{"formula": "HfZrO4", "sg": "Pc", "case": "+1% biaxial strain in the (001) plane, other dimensions held", "xc": "DFT (r2SCAN)", "theoretical band gap [eV]": 4.39}
{"formula": "WSe₂", "case": "two-dimensional structure", "xc": "DFT (r2SCAN)", "theoretical band gap [eV]": 1.65}
{"formula": "Mo₃VS₇Se", "sg": "Cm, #8", "case": "at 6 GPa", "xc": "DFT-LDA", "theoretical band gap [eV]": 0.00}
{"formula": "Al₅InP₄As₂", "sg": "Cm, #8", "xc": "DFT (PBEsol)", "theoretical band gap [eV]": 1.60}
{"formula": "cubic SrTiO3", "sg": "Pm-3m", "xc": "GLLB-SC", "theoretical band gap [eV]": 4.02, "experimental value": "band gap = 3.2 eV (cubic perovskite)"}
{"formula": "SrHfBi2Sb4", "sg": "P4/mmm", "case": "at 4 GPa", "xc": "DFT (PBE)", "theoretical band gap [eV]": 0.00}
{"formula": "Pd", "sg": "Fm-3m", "xc": "AM05", "theoretical band gap [eV]": 0.00, "experimental value": "band gap = 0 eV (a metal, no gap)"}
{"formula": "InAlN₂", "sg": "P3m1, #156", "xc": "GW (G0W0@PBE)", "theoretical band gap [eV]": 1.71, "experimental value": "Al0.5In0.5N (alloy, wurtzite, P63mc): optical gap = 2.56 eV (film, sputtered on sapphire, degenerate n-type 10^20-10^21 cm-3, Burstein-Moss shifted)"}
{"formula": "monoclinic InSe", "case": "+2.4% biaxial strain in the (001) plane", "xc": "r²SCAN+rVV10", "theoretical band gap [eV]": 0.89, "experimental value": "unstrained InSe (layered bulk crystal, polytype not specified, R3m): band gap = 1.35 eV (optical transmission)"}
{"formula": "HgRuPBi", "sg": "R3m", "xc": "DFT-LDA", "theoretical band gap [eV]": 0.00}
{"formula": "Rb₂PtS₂", "sg": "Immm, #71", "xc": "HSE06@PBE", "theoretical band gap [eV]": 2.29}
{"formula": "Hf₃TiO₈", "sg": "C222, #21", "case": "-1% biaxial strain in the (001) plane", "xc": "LDA+U", "theoretical band gap [eV]": 3.13}
{"formula": "Cu₄SnSiO₈", "sg": "P2/m, #10", "case": "+3% biaxial strain in the (001) plane", "xc": "DFT-LDA", "theoretical band gap [eV]": 0.00}
{"formula": "InSbTe₃", "sg": "Cm, #8", "case": "at 2 GPa", "xc": "DFT (PBEsol)", "theoretical band gap [eV]": 0.00}
{"formula": "HgZn₃Te₄", "sg": "P3m1, #156", "xc": "HSE06@PBE", "theoretical band gap [eV]": 1.00}
{"formula": "PtPdSe₂S₂", "sg": "P2₁, #4", "case": "+3% uniaxial strain along [100]", "xc": "hybrid DFT (HSE06)", "theoretical band gap [eV]": 0.79}
{"formula": "GeSi4", "sg": "R3m", "xc": "GFN1-xTB (tight binding)", "theoretical band gap [eV]": 0.43, "experimental value": "Si0.8Ge0.2 (alloy, amorphous): optical gap = 1.62 eV (film, hydrogenated (a-Si1-xGex:H), glow discharge)"}
{"formula": "HfSn₂O₆", "sg": "P3̄m1, #164", "xc": "DFT (PBEsol)", "theoretical band gap [eV]": 1.52}
{"formula": "c-ZrO₂", "xc": "DFT (r2SCAN)", "theoretical band gap [eV]": 3.89, "experimental value": "band gap = 5.8 eV (cubic fluorite, indirect)"}
{"formula": "SbGaSe₂Te", "sg": "Cm, #8", "xc": "optB88-vdW", "theoretical band gap [eV]": 0.00}
{"formula": "K₂MgSnF₆", "sg": "C2/m, #12", "xc": "hybrid DFT (HSE06)", "theoretical band gap [eV]": 4.04}
{"formula": "Ba₂MgCl₄I₂", "sg": "I4/mmm, #139", "xc": "rSCAN", "theoretical band gap [eV]": 3.98}
{"formula": "AgCd₂InS₄", "sg": "Pmn2₁, #31", "xc": "HSE06@PBE", "theoretical band gap [eV]": 1.80}
{"formula": "SnSb₂Te₄", "sg": "R3̄m, #166", "case": "-3.6% uniaxial strain along [11-20]", "xc": "rev-vdW-DF2", "theoretical band gap [eV]": 0.00}